formula, symmetry, case, lab value, method, remark, result
CrFeNiCu, P4mm, "(110) surface, 6.9 Å thick", -, PBE, doubtful, E_vac − E_F 4.49 eV
2H delafossite GaCuO2, -, -, "GaCuO2 (Pna21): band gap 1.47 eV (powder, diffuse reflectance absorption edge)", HSE06+D3(BJ), -, calculated E_g^dir 3.534 eV